compound	space group	system	method	static permittivity	experimental value
CsZnAgSe2	Cmme	-	DFT (r2SCAN)	9.9	-
rutile germanium dioxide	-	+1.5% shear strain between [001] and [110]	SOGGA11	14.9	unstrained GeO2 (P42/mnm): static permittivity 14.5 (single crystal, in the basal plane, infrared reflectance)